Computed values

Q: What does DFT-HSE06 give for monoclinic CoAuSe2Br4 (P21, #4)?
A: The calculated band gap is 1.1 eV.

Experiment gives LiYF4 (scheelite, I41/a) a band gap of 10.0 eV.
Task: estimate the r2SCAN0 result for tetragonal LiYF4 (P4/nbm, #125).
Answer: calculated band gap 11.0 eV

Q: What does DFT-r2SCAN give for orthorhombic Mn3Co6Ge2Si (Immm, #71)?
A: The calculated band gap is 0.0 eV.

Task: estimate the DFT-HSE06 result for BiCd3I3 (R3m).
Answer: calculated band gap 1.9 eV

Q: What does DFT-r2SCAN give for Cs4Pu3O12 (I4/mmm)?
A: The calculated band gap is 0.3 eV.

Task: estimate the r2SCAN0 result for cubic perovskite CsCaF3.
Answer: calculated band gap 10.6 eV

Task: estimate the HSEsol result for orthorhombic Tl2TeS2 (Cmc21, #36).
Answer: calculated band gap 0.7 eV

Task: estimate the DFT-HSE06 result for orthorhombic BaWO4 (Cmcm, #63).
Answer: calculated band gap 6.3 eV

Q: What does DFT-HSE06 give for orthorhombic RbBi2F7 (Pmmn, #59)?
A: The calculated band gap is 5.9 eV.

Q: What does DFT-HSE06 give for AlTeI7 (Pc)?
A: The calculated band gap is 2.5 eV.

When CsAgCl2 (Cmcm) is measured, the optical gap is 4.38 eV (powder, indirect, microcrystals grown with NaCl additive (Na/Ag = 0.5), Tauc plot).
Q: What does DD-r2SCANH with spin-orbit coupling give for orthorhombic CsAgCl2 (Cccm, #66)?
A: The calculated band gap is 6.1 eV.

Experimentally, K2ZnTe2 (Ibam) has a band gap of 3.0 eV (powder, optical).
Task: estimate the r2SCAN+rVV10 result for orthorhombic K2ZnTe2 (Ibam, #72).
Answer: calculated band gap 2.3 eV

Q: What does DFT-r2SCAN give for monoclinic Mn3Se4 (C2/m, #12)?
A: The calculated band gap is 0.0 eV.

Q: What does r2SCAN+rVV10 give for rhombohedral La3SbSe3 (R3c, #161)?
A: The calculated band gap is 0.8 eV.

Q: What does DFT-r2SCAN give for monoclinic Hf2FeSi2 (C2/m, #12)?
A: The calculated band gap is 0.0 eV.

Q: What does DFT-PBEsol give for tetragonal CaPt2O4 (P42/mmc, #131)?
A: The calculated band gap is 0.0 eV.

Q: What does HSEsol give for monoclinic NbS4 (C2/c, #15)?
A: The calculated band gap is 1.2 eV.

Task: estimate the r2SCAN+rVV10 result for monoclinic Mn2(OH)3I (P21/m, #11).
Answer: calculated band gap 2.1 eV

Q: What does r2SCAN+U give for Cu4CrBr6Cl (F-43m)?
A: The calculated band gap is 0.0 eV.

Q: What does DD-r2SCANH with spin-orbit coupling give for orthorhombic Tl2Ag2SiS4 (Fddd, #70)?
A: The calculated band gap is 2.3 eV.

Q: What does DFT-PBE give for cubic Cs3CoI5 (Fm-3m, #225)?
A: The calculated band gap is 1.1 eV.

Task: estimate the DFT-r2SCAN result for triclinic Cu7Mn2O8 (P-1, #2).
Answer: calculated band gap 0.6 eV

Q: What does DFT-HSE06 give for monoclinic Sr2CoTeO6 (P21/c, #14)?
A: The calculated band gap is 3.2 eV.

Q: What does DFT-HSE06 give for monoclinic PH2I2 (C2, #5)?
A: The calculated band gap is 2.5 eV.

Task: estimate the DFT-HSE06 result for AsH3 (P213).
Answer: calculated band gap 5.2 eV

Q: What does DD-r2SCANH with spin-orbit coupling give for triclinic TeOBr2Cl2 (P1, #1)?
A: The calculated band gap is 3.4 eV.

Measurements on Cs2NaBiCl6 (Fm-3m) find an optical gap of 3.42 eV (UV-vis absorption).
Q: What does an optimally tuned hybrid with spin-orbit coupling give for double perovskite Cs2NaBiCl6?
A: The calculated band gap is 5.2 eV.

Q: What does DFT-HSE06 give for orthorhombic Ca2HfTe4 (Cmmm, #65)?
A: The calculated band gap is 1.1 eV.

Q: What does HSEsol give for orthorhombic Cs2GeI2Br4 (Cmmm, #65)?
A: The calculated band gap is 1.1 eV.

Task: estimate the r2SCAN+rVV10 result for monoclinic NH4Br3 (Cm, #8).
Answer: calculated band gap 2.0 eV

Task: estimate the DFT-HSE06 result for Cs2ThO3 (C2/m).
Answer: calculated band gap 4.4 eV

Task: estimate the GW (G0W0 from r2SCAN) result for orthorhombic K2PdO2 (Immm, #71) (start: r²SCAN).
Answer: calculated band gap 3.7 eV